Calculations on rhombohedral GdMg₂Ni₉ (R3̄m, #166) with DFT (r2SCAN) yield a theoretical VBM–CBM gap of 0.00 eV.

With r2SCAN+rVV10, we obtain for BPSe4 (I-4) a theoretical VBM–CBM gap of 1.38 eV.

Calculations on cubic Hg₂LuY (Fm3̄m, #225) with DFT (r2SCAN) yield a theoretical VBM–CBM gap of 0.00 eV.

With hybrid DFT (HSE06), we obtain for orthorhombic La₂O₂Sb (Cmce, #64) a theoretical VBM–CBM gap of 0.99 eV. When La2O2Sb (anti-ThCr2Si2 type tetragonal, I4/mmm) is measured, the band gap is 0.17 eV (film, optical absorption).

Calculations on Tl2Cu2SiS4 (Ibam) with hybrid DFT (HSE06) yield a theoretical VBM–CBM gap of 1.79 eV.

Calculations on monoclinic Cu₉Rb₂S₆ (C2, #5) with DFT (r2SCAN) yield a theoretical VBM–CBM gap of 0.00 eV.

With DFT (r2SCAN), we obtain for orthorhombic Bi₄Cl₇O₄Tl (C222₁, #20) a theoretical VBM–CBM gap of 2.04 eV.

With hybrid DFT (HSE06), we obtain for ScRhTe (F-43m) a theoretical VBM–CBM gap of 1.07 eV.

Calculations on orthorhombic AsCl₅Sr₄ (Immm, #71) with hybrid DFT (HSE06) yield a theoretical VBM–CBM gap of 2.49 eV.

With hybrid DFT (HSE06), we obtain for CsK2NaV2O6F2 (P-3m1) a theoretical VBM–CBM gap of 5.36 eV.

Calculations on Pb2PdBr6 (P21/c) with hybrid DFT (HSE06) yield a theoretical VBM–CBM gap of 1.79 eV.

With GW (G₀W₀@r2SCAN), we obtain for hexagonal Cd₃LaP₃ (P6₃/mmc, #194) (start: r²SCAN) a theoretical VBM–CBM gap of 1.07 eV. When Cd3LaP3 (P63/mmc) is measured, the band gap is 0.73 eV (hexagonal ScAl3C3-type, powder, diffuse reflectance).